Crystal, Symmetry, Case, Functional, Atomic volume [Å³ per atom], experimental value
hexagonal barium silicide (BaSi₂), "P6/mmm, #191", uniaxial strain ε = +0.5% along [11̄00], GGA-PBEsol, 24.4, unstrained BaSi2 (P6/mmm): volume 26.87 Å³/atom (diffraction)